With DFT-HSE06, we obtain for RbCu2VS4 (Ama2, No. 40) (strained +6.75% in shear between [100] and [010]) a computed energy gap of 2.2 eV. In experiments on unstrained RbCu2VS4 (Ama2), the band gap is 1.45 eV (optical measurement).

Calculations on CaBiAlO4 (C2/m, No. 12) with r²SCAN+D3(BJ) yield a computed energy gap of 4.0 eV.

Calculations on Rb2AgRhH6 (P-3m1, No. 164) with DFT-HSE06 yield a computed energy gap of 3.4 eV.

Calculations on RbK3Na2As2 (P3m1, No. 156) with DFT-PBEsol yield a computed energy gap of 0.2 eV.

With LDA (VWN)+SOC, we obtain for AgPdZn2 (P4/mmm, No. 123) a computed energy gap of 0.0 eV.

With DFT-HSE06, we obtain for TiAgCu (I4mm, No. 107) (same cell size and shape as ZrAgCu) a computed energy gap of 0.0 eV.

With WC, we obtain for AlGa2Ge (P4/mmm, No. 123) a computed energy gap of 0.0 eV.

Calculations on SrZn3O4 (Pm-3m) with OFR2 yield a computed energy gap of 0.0 eV.

Calculations on Y3Rh2Ag (P4/mmm, No. 123) with DFT-HSE06 yield a computed energy gap of 0.0 eV.

With HSE06+D3, we obtain for Br3F (Cmc21, No. 36) a computed energy gap of 3.0 eV.

With MS2, we obtain for tetradymite-type Sb2SeTe2 (R-3m, No. 166) (remark: doubtful: the gap is so narrow that the bands may be crossed or inverted) a computed energy gap of 0.0 eV. Measurements on it find a band gap of 0.34 eV (296 K, optical transmission).

With DFT-HSE06, we obtain for CaCoPH (R-3m, No. 166) a computed energy gap of 0.0 eV.

Calculations on Sc2Ru3Ni (R-3m, No. 166) with DFT-HSE06 yield a computed energy gap of 0.0 eV.

Calculations on MgPd2Sb (Fm-3m, No. 225) with DFT-HSE06 yield a computed energy gap of 0.0 eV.

With DD-r²SCANH, we obtain for NiSnF6 (R-3) (-2% uniaxial strain along [0001]) a computed energy gap of 8.5 eV.

With HSE03, we obtain for wurtzite SiC (ε_[1-100] = +1.2%, uniaxial) a computed energy gap of 3.0 eV. As measured, unstrained SiC (2H, P63mc) has a band gap of 3.2 eV.

With DFT-HSE06, we obtain for Mg2ScPd2 (C2/m, No. 12) (ε_[001] = +1.6%, uniaxial) a computed energy gap of 0.0 eV.

Calculations on Li2ScBS4 (I-4) with DFT-HSE06 yield a computed energy gap of 3.5 eV.

With DFT-HSE06, we obtain for Zn3In2O6 (R3m, No. 160) (+1.5% biaxial strain parallel to (0001)) a computed energy gap of 2.3 eV. In the lab, unstrained Zn3In2O6 (lamellar, wurtzite-type ZnO slabs interspersed with InO3 lamella, R-3m) shows a band gap of 2.6 eV.

With DFT-HSE06, we obtain for Pd2In (Fd-3m) (on the lattice of Ni2In) a computed energy gap of 0.0 eV.

With DFT-HSE06, we obtain for chalcopyrite CuAlTe2 (+1.5% biaxial strain parallel to (100)) a computed energy gap of 2.1 eV. Experiment gives unstrained CuAlTe2 (I-42d) a band gap of 2.06 eV (approximate).

With GAM, we obtain for In5Sb3Te3 (Pmm2, No. 25) a computed energy gap of 0.0 eV.

Calculations on CSe (P213, No. 198) with DFT-HSE06 yield a computed energy gap of 2.4 eV.

With DFT (LDA), we obtain for Rb2PdH2 (I4/mmm, No. 139) (same cell size and shape as Cs2PdH2) a computed energy gap of 1.1 eV.